Computed values

At the HSE06@PBE level, Sn2SSe3 (P2/m) (+2.4% biaxial strain in the (001) plane) (remark: doubtful) shows a calculated min. direct gap of 1.047 eV.

At the DFT (PBE) level, MgHg₃Ge₂Se₈ (C2) ((001) in-plane biaxial strain of +0.8%) shows a lattice parameter a of 8.295 angstrom, a lattice parameter b of 11.63 angstrom, a length of lattice vector c of 8.205 angstrom, a density of 5.885 g/cc, an average distance from each atom to its closest neighbor of 2.495 angstrom and a minimum distance from Mg to its nearest neighbors of 2.627 angstrom.

At the DFT (PBE) level, Hf₂Mo₂C₃ (R3m) shows a density of states within about 0.2 eV of the Fermi energy of 0.558 states/eV per atom.

According to DFT (PBEsol), Ba₂Ag₂PBi (P6̄m2) ((112̄0) in-plane biaxial strain of -1.5%) has a V/N of 28 Å³/atom.

At the CHGNet 0.3.0 (machine-learned potential) level, TiO₂ (P4₂/nmc) shows a V/N of 10 Å³/atom. Experimentally, TiO2 (P42/mnm) has a volume of 10.39 Å³/atom (300 K, diffraction).

At the PET-OMat-S (machine-learned potential) level, NaBiSe₂ (Fd3̄m) shows a formation energy from the elements of -0.7 eV/atom.

According to DFT (PBEsol), Na₂Sb₂O₃S₃ (R3) has a density of states within about 0.2 eV of the Fermi energy of 0.152 states/eV per atom.

According to DFT (PBEsol), pyrochlore La2Ti2O7 (Fd-3m) has a density of 5.788 g/cc, an average distance from each atom to its closest neighbor of 2.055 angstrom, a lattice parameter a of 10.37 angstrom and an avg. NN distance at the Ti site (6 neighbors) of 1.983 angstrom. In the lab, La2Ti2O7 (monoclinic layered perovskite, P21) shows a density of 5.78 g/cm³ (theoretical density from unit cell).

According to DFT (PBE), FeCl₃ (Pm3̄m) (under 4 GPa) has a V/N of 25 Å³/atom. In the lab, FeCl3 (R-3) at ambient pressure shows a volume of 23.12 Å³/atom (diffraction).

According to DFT (PBEsol), α-LiAlO₂ (R3̄m) ((0001) in-plane biaxial strain of -0.75%) has an electron effective mass of 0.53 m_e.

According to PBEsol+U, SnGeTi₂O₈ (P3) has an electron effective mass of 1.70 m_e.

According to rSCAN, a sheet of Bi2InSbTe6 (remark: doubtful) has a conduction band minimum below the vacuum level of 4.6 eV.

At the r²SCAN+rVV10 level, ZrPtS₄ (C2/m) shows a V/N of 21 Å³/atom.

At the LDA (VWN) level, TaPtS₄ (P2/m) shows a density of states at the Fermi level of 0.628 states/eV per atom.

According to DFT (PBE), LiPF₆ (R3̄) ((0001) in-plane biaxial strain of +1%) has a V/N of 12 Å³/atom.

At the optB88-vdW level, ZrO₂ (Pbcn) shows a V/N of 13 Å³/atom. In the lab, ZrO2 (P21/c) shows a volume of 11.74 Å³/atom (diffraction).